Simulation summary

We ran rMS-RPBEl on WRuCu in I4mm ((110) in-plane biaxial strain of -2%) and found that its near-Fermi-level density of states (DOS, window half-width ≈ 0.2 eV) is 0.892 states/eV per atom and its mean Fermi speed is 2.289 10⁵ m/s. When a two-dimensional (2D) nanosheet of HfZrTi2Se8 (+1% in-plane uniaxial strain perpendicular to the shortest lattice vector, other dimensions fixed) is calculated with HSE06 hybrid DFT, the calculated lowest direct band-gap energy E_dir is 0.664 eV, the strain energy E_s is 0.786 meV per atom and the in-plane uniaxial stress (+ tensile, − compressive) is 0.726 N/m. When Mg2MnN3 in P-1 (under uniaxial strain of -1% in the [001] direction) is calculated with SOGGA11, the magnetic moment per atom is 0.00 μ_B/atom. We ran r2SCAN+rVV10 on In3S4 in R-3m and found that its average volume per atom is 22.2 A^3/atom. When In3S4 (Fd-3m) is measured, the volume is 22.02 Å³/atom (diffraction).